Computed values

tetragonal TiNiSi₂ (P4/mmm, no. 123) by GGA-PBEsol -> atomic volume 12 A^3/atom
wurtzite silicon carbide, pressurized to 10 GPa by SevenNet-0 (machine-learned potential) -> atomic volume 10 A^3/atom; vs experiment: SiC (P63mc) at ambient pressure: volume = 10.34 Å³/atom (diffraction)
Mg5Zn3O8 (R3m), +1% biaxial strain in the (0001) plane by rigid-ion Morse (force field) -> atomic volume 10 A^3/atom
cubic Rb₃ScCl₆ (Fm3̄m, no. 225) by BLYP -> atomic volume 35 A^3/atom; vs experiment: volume = 30.52 Å³/atom (293 K, diffraction)
Hf2Nb (P-3m1), at 2 GPa by MACE-MPA-0 (machine-learned potential) -> atomic volume 21 A^3/atom
orthorhombic nickel selenite (Pnma, no. 62) by PBE+U -> atomic volume 11 A^3/atom
rhombohedral In₂SeS (R3m, no. 160), uniaxially strained by -0.75% along [0001] by PET-OMat-S+D3(BJ) (machine-learned potential) -> atomic volume 28 A^3/atom
monoclinic CdHgZn₃Te₅ (Cm, no. 8), uniaxially strained by +3% along [001] by PBE+D4 -> atomic volume 31 A^3/atom
rhombohedral Ba₂MgB₆O₁₂ (R3̄, no. 148), pressurized to 1.5 GPa by GGA-PBE -> atomic volume 12 A^3/atom; vs experiment: Ba2MgB6O12 (R-3) at ambient pressure: volume = 11.57 Å³/atom (293 K, diffraction)
monoclinic calcium orthostannate (P2₁/c, no. 14) by GGA-PBEsol -> atomic volume 15 A^3/atom; vs experiment: Ca2SnO4 (Pbam): volume = 13.02 Å³/atom (diffraction)
Tl3AsSe3 (R3m), -1% biaxial strain in the (10-10) plane by PET-MAD-S 1.6 (machine-learned potential) -> atomic volume 30 A^3/atom; vs experiment: unstrained Tl3AsSe3 (R3m): volume = 28.50 Å³/atom (diffraction)
Ba3SnTi2O9 (P4/mmm), at 16 GPa by WC -> atomic volume 12 A^3/atom
α-cristobalite silicon dioxide (P4₁2₁2, no. 92) by r2SCAN+rVV10 -> atomic volume 13 A^3/atom; vs experiment: volume = 14.11 Å³/atom (10 K, diffraction)
Ba3ZrTi2O9 (Cmm2), at 2.5 GPa by GGA-PBEsol -> atomic volume 13 A^3/atom
orthorhombic AuAg₂Sn₃ (Cmmm, no. 65) by WC -> atomic volume 21 A^3/atom
CdSnSb2 (R3m) by GGA-PBEsol -> atomic volume 34 A^3/atom